Calculated properties

formula	symmetry	system	method	remark	result	experiment
S4VW	-	free-standing 2D crystal, +3% biaxial strain in its plane	DFT (r2SCAN)	-	density of states within about 0.2 eV of the Fermi energy 0.422 states/eV per atom	-
AgF6PdRb2	I4/mmm, No. 139	-	PW91	-	density of states within about 0.2 eV of the Fermi energy 0.367 states/eV per atom	-
face-centered cubic Th	-	started as fcc	DFT (r2SCAN)	-	density of states within about 0.2 eV of the Fermi energy 1.238 states/eV per atom; mean carrier speed at the Fermi energy 6.680 10⁵ m/s; modulus of rigidity (Hill average) 37.81 GPa; Young's modulus (Voigt–Reuss–Hill average) 91.02 GPa; C11 78.76 GPa; C12 37.39 GPa	shear modulus 27.44 GPa (298 K), Young's modulus 72.4 GPa (fcc), C11 75.3 GPa (single crystal, 300 K, ultrasonic resonance and pulse-echo), C12 48.9 GPa (single crystal, 300 K, ultrasonic resonance and pulse-echo)
AgZr2	I4/mmm, No. 139	-	optB88-vdW	-	density of states within about 0.2 eV of the Fermi energy 0.644 states/eV per atom; mean carrier speed at the Fermi energy 4.053 10⁵ m/s	-
N3NbTi2	P-3m1, No. 164	-	rSCAN	-	density of states within about 0.2 eV of the Fermi energy 0.448 states/eV per atom	-
ClOV	Pmmn, No. 59	-2.4% biaxial strain in the (001) plane	vdW-DF2	-	density of states within about 0.2 eV of the Fermi energy 0.645 states/eV per atom; electron spin polarization in an energy window around E_F 100 %; largest on-site spin moment 1.950 Bohr magnetons; strain energy E_s 11.10 meV/atom; average of the two in-plane principal stresses (tension taken as positive) -4.374 GPa	unstrained ClOV (Pmmn): ordered moment 1.3 μB (for V, 2 K, neutron powder diffraction)
Ge7Pb	P3m1, No. 156	+3.6% uniaxial strain along [1-100]	DFT-PBE	-	density of states within about 0.2 eV of the Fermi energy 0.148 states/eV per atom; uniaxial stress (tension positive) 2.837 GPa	-
GaIr4Sr2Zr2	C2/m, No. 12	-	optB88-vdW	-	density of states within about 0.2 eV of the Fermi energy 0.565 states/eV per atom	-
BiPRu4	P4mm, No. 99	-	LAK	-	density of states within about 0.2 eV of the Fermi energy 0.879 states/eV per atom	-
Bi2PbSn	P-6m2, No. 187	-	rSCAN	doubtful	density of states within about 0.2 eV of the Fermi energy 0.319 states/eV per atom	-
NbSe2Te2W	P3m1, No. 156	-	DFT (LDA)	-	density of states within about 0.2 eV of the Fermi energy 0.566 states/eV per atom	-
Ge6TiVW	P2, No. 3	+2.4% uniaxial strain along [010], other dimensions held	DFT-PBE	-	density of states within about 0.2 eV of the Fermi energy 0.495 states/eV per atom; strain energy E_s 9.024 meV/atom; uniaxial stress (tension positive) 7.742 GPa	-
BaYAs	I4/mmm	-1% biaxial strain in the (110) plane	DFT-PBEsol	-	density of states within about 0.2 eV of the Fermi energy 1.027 states/eV per atom	-
B2 CuZr	-	+3% biaxial strain in the (111) plane, other dimensions held	revPBE	-	density of states within about 0.2 eV of the Fermi energy 1.218 states/eV per atom; mean carrier speed at the Fermi energy 2.909 10⁵ m/s; electron spin polarization in an energy window around E_F -11.39 %; largest on-site spin moment 0.392 Bohr magnetons	-
MoPtS3Se	Pm	-	r2SCAN+D3(BJ)	-	density of states within about 0.2 eV of the Fermi energy 0.494 states/eV per atom	-
AgNa2Sn	P6_3/mmc, No. 194	-	LAK	-	density of states within about 0.2 eV of the Fermi energy 0.525 states/eV per atom	-
ordered Sn0.6Si0.4	R3m, No. 160	-	DFT-PBEsol	doubtful	density of states within about 0.2 eV of the Fermi energy 0.061 states/eV per atom	-
SiAl6	C2/m	on the lattice of GaAl6	revPBE+D3(BJ)	doubtful: the k-mesh, or the interpolation on it, may be too coarse	density of states within about 0.2 eV of the Fermi energy 0.397 states/eV per atom	-
NW	P6_3/mmc, No. 194	-	revPBE	-	density of states within about 0.2 eV of the Fermi energy 0.382 states/eV per atom; mean carrier speed at the Fermi energy 8.351 10⁵ m/s	-
B2NP	P-3m1	at 2 GPa	r2SCAN+rVV10	-	density of states within about 0.2 eV of the Fermi energy 0.089 states/eV per atom	-
HfN2W	P-6m2, No. 187	-	r2SCAN+rVV10	-	density of states within about 0.2 eV of the Fermi energy 0.279 states/eV per atom; mean carrier speed at the Fermi energy 2.828 10⁵ m/s	-
Nb5C2N3	R-3m	-	DFT-PBE	doubtful	density of states within about 0.2 eV of the Fermi energy 0.412 states/eV per atom	-
B2 GaRu	-	-	vdW-DF-C09	-	density of states within about 0.2 eV of the Fermi energy 0.950 states/eV per atom; mean carrier speed at the Fermi energy 4.596 10⁵ m/s	-
HfZrN2	P4/mmm	at 3 GPa	rSCAN	-	density of states within about 0.2 eV of the Fermi energy 0.300 states/eV per atom; mean carrier speed at the Fermi energy 10.36 10⁵ m/s	-
ZrPdSe4	P2/m	+2.4% uniaxial strain along [001], other dimensions held	rev-vdW-DF2	-	density of states within about 0.2 eV of the Fermi energy 0.292 states/eV per atom; strain energy E_s 2.411 meV/atom; uniaxial stress (tension positive) 1.561 GPa	-
NbTi3Si2Ge2	Pmmm	+2% uniaxial strain along [001]	DFT-PBEsol	-	density of states within about 0.2 eV of the Fermi energy 0.634 states/eV per atom; strain energy E_s 2.397 meV/atom; uniaxial stress (tension positive) 2.493 GPa	-
Fe5Pt3	Im-3m, No. 229	on the lattice of Fe5Ni3	SCAN	-	density of states within about 0.2 eV of the Fermi energy 0.933 states/eV per atom; electron spin polarization in an energy window around E_F -73.56 %; largest on-site spin moment 2.917 Bohr magnetons	-
Os2ReSi2Y	Cmmm, No. 65	-	DFT (LDA)	-	density of states within about 0.2 eV of the Fermi energy 0.723 states/eV per atom	-
Heusler LiPd2Ge	Fm-3m	-	DFT (r2SCAN)	-	density of states within about 0.2 eV of the Fermi energy 0.420 states/eV per atom; mean carrier speed at the Fermi energy 7.692 10⁵ m/s	-
N4NbTaTi2	R3m, No. 160	-	DFT (LDA)	-	density of states within about 0.2 eV of the Fermi energy 0.429 states/eV per atom	-
TaMoC2	P4/mmm	-	DFT (LDA)	-	density of states within about 0.2 eV of the Fermi energy 0.469 states/eV per atom	-
AlB2-type CrB2	P6/mmm	at 16 GPa	DFT (r2SCAN)	-	density of states within about 0.2 eV of the Fermi energy 0.426 states/eV per atom; mean carrier speed at the Fermi energy 3.451 10⁵ m/s; electron spin polarization in an energy window around E_F 60.98 %; largest on-site spin moment 2.036 Bohr magnetons	CrB2 (hexagonal C32 (AlB2-type), P6/mmm) at ambient pressure: ordered moment 0.5 μB (single crystal, for Cr, neutron scattering)